Calculated properties

ordered In0.6Ga0.4N (space group I-4m2); DFT-r2SCAN; hole effective mass (harmonic mean over directions) 0.152 m₀; G_Hill 71.73 GPa; E_VRH 187.0 GPa; elastic stiffness c11 278.7 GPa; elastic stiffness c12 63.47 GPa
AlBiTe (space group Cmc2_1); DFT-HSE06; theoretical band gap 0.00 eV
Al2AsBiH2Rb2 (space group Pm), under uniaxial strain of -0.8% in the [010] direction; DFT-PBEsol; theoretical band gap 1.25 eV
MoP2V (space group P-6m2); DFT-r2SCAN; formation energy -0.78 eV/atom
C2I4O2Pt2 (space group C2/c), at p = 2 GPa; optB88-vdW; theoretical band gap 1.54 eV
SbPSe (space group P4/nmm); rev-vdW-DF2 (remark: doubtful: it includes the strain energy of another functional's geometry); formation energy 0.13 eV/atom
Cd3Mg3Se4Te2 (space group P3m1); PET-OMAD-S+D3(BJ) (machine-learned potential); volume 28.2 Å³/atom
O4WZn (space group P2/c); DSH; theoretical minimum vertical band gap 5.266 eV
Cu2P4Pb3Zn2 (space group P-3m1); OFR2; near-Fermi-level density of states (DOS, window half-width ≈ 0.4 eV) 0.206 states/eV per atom
Y4Ag3Zn (space group P4/mmm), +2% biaxial strain in the (001) plane; PET-MAD-S 1.6 (machine-learned potential); volume 24.1 Å³/atom
MnPd6Rh (space group P4/mmm); DFT-PBEsol (remark: doubtful); magnetization M 0.00 μB per atom
Be2Mg3Se2Te3 (space group R3m), under biaxial strain of -1% in the (0001) plane; DFT-HSE06; a 4.119 Å; lattice constant c 52.74 Å; calculated density 4.061 g/cm3; ⟨d_NN⟩ 2.498 Å; shortest Te nearest-neighbour distance 2.415 Å; distance from tellurium to the furthest atom in its first coordination sphere 2.786 Å
Ir3Si (space group I4/mcm), -3% biaxial strain in the (110) plane; BLYP; theoretical band gap 0.00 eV
CoFe13Ir2 (space group P4/mmm); DFT-HSE06; near-Fermi-level density of states (DOS, window half-width ≈ 0.4 eV) 0.298 states/eV per atom; spin polarization near the Fermi level -21.39 %; highest spin moment of any atom 3.252 Bohr magnetons
Cu2SSe3SiZn (space group Cc); DFT-r2SCAN; volume 20.3 Å³/atom
hexagonal La2O3; r2SCANh; volume 16.3 Å³/atom [experiment: La2O3 (Ia-3): volume = 18.62 Å³/atom (diffraction)]
AgCNO (space group Cmcm); DFT (LDA); theoretical minimum vertical band gap 2.049 eV
Ti3Sn (space group Pm-3m), -1.6% biaxial strain in the (001) plane; DFT-r2SCAN; volume 17.8 Å³/atom
CuGe4 (space group P3_121); WC (remark: doubtful: it includes the strain energy of another functional's geometry); formation energy 0.15 eV/atom
NiZn13 (space group C2/m); DFT-HSE06; volume 14.5 Å³/atom
MoIrSi (space group Pnma), on the lattice of MoCoSi; HSEsol+SOC; theoretical band gap 0.00 eV
Ga2BN3 (space group Imm2), at 2.5 GPa; GAM; hole effective mass (harmonic mean over directions) 0.479 m₀
Fe2Pd7Pt3 (space group C2/m), +3.6% [010]/[100] shear strain; DFT-r2SCAN; near-Fermi-level density of states (DOS, window half-width ≈ 0.4 eV) 0.829 states/eV per atom; spin polarization near the Fermi level -29.42 %; highest spin moment of any atom 3.483 Bohr magnetons
Co3NbSi2 (space group P4/mmm); GAM; near-Fermi-level density of states (DOS, window half-width ≈ 0.2 eV) 0.580 states/eV per atom; spin polarization near the Fermi level 16.38 %; highest spin moment of any atom 0.534 Bohr magnetons
ordered Li0.5Na0.5PbCl3 (space group R3), ordered R3 structure with 12% unlike-atom pairs; DFT-r2SCAN; volume 27.4 Å³/atom
CoNiAl (space group I4mm); MACE-MPA-0 (machine-learned potential); lowest optical-branch frequency at the BZ center (negative for an imaginary mode) 179.4 1/cm
Co6NiTi (space group P4/mmm), ordered P4/mmm structure with 67% unlike-atom pairs; RPA@PBEsol (remark: doubtful: it includes the strain energy of another functional's geometry); ΔE relative to the Fm-3m configuration -16.21 meV atom⁻¹
Y3In4Al2 (space group C2/m); PET-OMat-S (machine-learned potential); bulk modulus 63 GPa
Zn4GaAlO7 (space group P63/mmc), on the lattice of Zn4InAlO7; HSE03; theoretical minimum vertical band gap 2.562 eV
C2O4P4Se3 (space group C2/c); DFT (LDA) (remark: doubtful); hole effective mass (harmonic mean over directions) 0.969 m₀
Co2PtNi (space group Pmma), at 2 GPa; EAM (force field); volume 11.7 Å³/atom
AuIn2Ni3 (space group P6/mmm); DFT-r2SCAN; formation energy -0.05 eV/atom